DFT results

[optB86b-vdW] Ni4SeTe3 in No. 187 (remark: doubtful: the average over energy may be far from the value at the Fermi level itself, and can even change the other way): density of states within about 0.4 eV of the Fermi level = 0.679 states/eV per atom
[rev-vdW-DF2] alpha-Bi2SeO5 in Aem2, -3% biaxial strain in the (100) plane: volume = 16 Å³ per atom; vs observed: unstrained Bi2SeO5 (Aem2): volume = 15.91 Å³/atom (293 K, diffraction)
[HSEsol] GeBi3SbTe7 in No. 156 (remark: doubtful: the step to a band edge, which was taken from another method's bands, may not hold here): calculated smallest direct gap = 0.568 eV
[DFT (r2SCAN)] Ti2Hf2S4TeSe3, 2D form, uniaxial strain of +1.5% parallel to the shortest primitive vector, no Poisson relaxation: calculated band gap = 0.3 eV
[DFT (LDA)] Cu2TlTe2 (copper thallium telluride) in No. 139, +1% (001) biaxial strain: density of states within about 0.2 eV of the Fermi level = 0.364 states/eV per atom
[DFT (PBEsol)] Sr2HfTiO6 (strontium hafnium titanium oxide) in No. 38: volume = 13 Å³ per atom
[hybrid DFT (HSE06)] AlCdS2Cl in No. 10: calculated band gap = 2.5 eV
[GFN1-xTB (tight binding)] CoNi3Si4 (cobalt nickel silicide) in No. 6, +4.5% (010) biaxial strain: energy relative to the unstrained cell = 17.52 meV/atom, mean in-plane stress, positive in tension = 4.944 GPa
[DFT (PBEsol)] rosiaite-type PbSb2O6, +0.8% (10-10) biaxial strain: electron effective mass = 0.40 electron masses
[MACE-MPA-0 (machine-learned potential)] CoFeCr4S8 (cobalt iron chromium sulfide) in No. 216 (remark: not the ground state): formation energy = -0.5 eV per atom
[RPBE] TaMoN2 in P-6, +3% uniaxial strain along [11-20]: calculated band gap = 0.0 eV
[DFT (LDA)] AgAl in P-6m2, +1.6% biaxial strain in the (0001) plane, other dimensions held: density of states within about 0.2 eV of the Fermi level = 0.254 states/eV per atom, mean Fermi velocity = 9.719 10⁵ m/s, energy relative to the unstrained cell = 5.740 meV/atom, mean in-plane stress, positive in tension = 3.417 GPa
[PET-OMAD-S (machine-learned potential)] Y2AgO4 (yttrium silver oxide) in No. 139, at a pressure of 4 GPa: volume = 13 Å³ per atom
[PET-OMAD-S+D3(BJ) (machine-learned potential)] Pt4NaKSe3S3 in No. 8, -1.6% (001) biaxial strain: volume = 21 Å³ per atom
[WC] Na3Cl2I in P-6m2: hole mass (harmonic mean over directions) = 0.607 m_e
[DFT (PBE)] In3AlO6 (indium aluminum oxide) in No. 146: static dielectric constant = 14
[DFT (PBEsol)] NbTaTl2S5O in No. 47: longest distance from O to its first shell of neighbours = 2.215 Å
[DFT (r2SCAN)] TiNiSi (titanium nickel silicide) in No. 189 (remark: doubtful: it includes the strain energy of another functional's geometry): formation energy = -0.8 eV per atom
[DFT (PBE)] Pb2F2ClBr in P4mm, -1.5% uniaxial strain along [100]: lattice constant c = 7.881 Å, density = 7.005 g/cm³, mean distance to the nearest neighbour = 2.752 Å, shortest distance from Pb to its first shell of neighbours = 2.528 Å, longest distance from Pb to its first shell of neighbours = 2.606 Å, mean transverse strain = 0.736 %
[PBE0@PBE] SnHfSi2O8 in No. 119, at the lattice parameters of HfGeSi2O8: calculated smallest direct gap = 5.825 eV
[vdW-DF-C09] SiSn in No. 51, -1.2% (100) biaxial strain (remark: without LO-TO splitting): highest zone-center phonon = 415 cm⁻¹
[DFT (PBEsol)] α-Ga2O3 in No. 167: volume = 10 Å³ per atom; vs observed: Ga2O3 (C2/m): volume = 10.44 Å³/atom (273 K, diffraction)
[DFT (PBEsol)] cubic perovskite SnPbO3: volume = 13 Å³ per atom; vs observed: SnPbO3 (Fd-3m): volume = 15.39 Å³/atom (diffraction)
[DFT (PBEsol)] MgCu2-type Al2Sr in No. 227: Poisson's ratio (Hill average) = 0.193, longitudinal speed of sound in a polycrystal = 5.545 km/s, transverse speed of sound in a polycrystal = 3.419 km/s, elastic Debye temperature = 394.9 K
[revTPSS] LiMnSnO4 in Pmc21, spins ferromagnetic (remark: doubtful: it includes the strain energy of another functional's geometry): formation energy = -1.7 eV per atom
[DFT (LDA)] MgGeBr5Cl, sheet: ionization energy = 7.5 eV
[DFT (LDA)] vaesite (NiS2), +2% (001) biaxial strain: calculated band gap = 0.0 eV; vs observed: unstrained NiS2 (vaesite, Pa-3): band gap = 0.3 eV (300 K, approximate value)
[DFT (r2SCAN)] CaSrTi2O6 (calcium strontium titanium oxide) in No. 38, -2% (001) biaxial strain: volume = 11 Å³ per atom
[DFT (PBE)] Co3Fe intermetallic in No. 187: Drude plasma energy (along c) = 5.395 eV, resistivity times mean free path, ρλ (mean over directions) = 7.377 10⁻¹⁶ Ω m², resistivity times mean free path, ρλ (in the basal plane) = 7.477 10⁻¹⁶ Ω m², resistivity times mean free path, ρλ (along c) = 7.184 10⁻¹⁶ Ω m²
[PBE0@PBE] Cd3MgSn2O8 (cadmium magnesium tin oxide) in No. 6: calculated smallest direct gap = 3.153 eV
[Stillinger-Weber (force field)] MoSeTe, 2D form, isotropic in-plane strain of +1.5% (remark: without LO-TO splitting): highest zone-center phonon = 379 cm⁻¹
[revPBE] TaVC2 (tantalum vanadium carbide) in No. 174: volume = 11 Å³ per atom